| formula | space group | case | functional | formation energy [eV/atom] | observed |
|---|---|---|---|---|---|
| KNa5O3 | P4/nmm | - | r2SCAN | -1.32 | - |
| NaCl-type cerium phosphide | - | no spin | r²SCAN+rVV10 | -1.65 | - |
| BCl2Zr2 | R-3m | - | rev-vdW-DF2 | -1.53 | - |
| BeCaH4 | I41/a | - | r2SCAN | -0.42 | - |
| BiCs3Te4 | P1 | - | r²SCAN+rVV10 | -0.84 | - |
| CuF6Nb | R-3 | - | r2SCAN | -2.82 | - |
| SrAl2Se4 | Cccm | - | r2SCAN | -1.48 | - |
| BaLuPt2 | Pmn21 | - | r2SCAN | -1.08 | - |
| Ca3Pd13Sb2 | Cmmm | - | r2SCAN | -0.57 | - |
| Cd3S4Zn | I-42m | - | HSE06+D3 | -0.79 | - |
| GaPtYb | Pnma | - | r2SCAN | -1.11 | - |
| MgInCl3 | R-3 | - | r²SCAN+rVV10 | -1.70 | - |
| Hf9N12Sc2 | R-3m | - | r2SCAN | -1.88 | - |
| CsCuO4Y2 | P-6m2 | - | r²SCAN+rVV10 | -2.79 | - |
| double perovskite Ca2O6ScTa | - | - | r2SCAN | -3.50 | - |
| O6UY2 | P-3m1 | - | r2SCAN | -3.72 | - |
| NbIrSn | P-62m | - | r2SCAN | -0.26 | - |
| AsPdRh | Pnma | - | r²SCAN+rVV10 | -0.50 | - |
| ScPd | Pm-3m | - | r²SCAN+rVV10 | -0.90 | formation enthalpy -179 kJ/mol |
| CuAlTe2 (copper aluminum ditelluride) | Pmc21 | - | r²SCAN+D4 | -0.39 | - |
| LaN4Ni2Th | I-42m | - | PBEsol | -0.81 | - |
| KPdTe | P4/nmm | - | r²SCAN+rVV10 | -0.64 | - |
| BRh3Tl | Pm-3m | - | PBE | -0.17 | - |
| Li4O12Ti5 | C2/c | - | r2SCAN | -3.06 | - |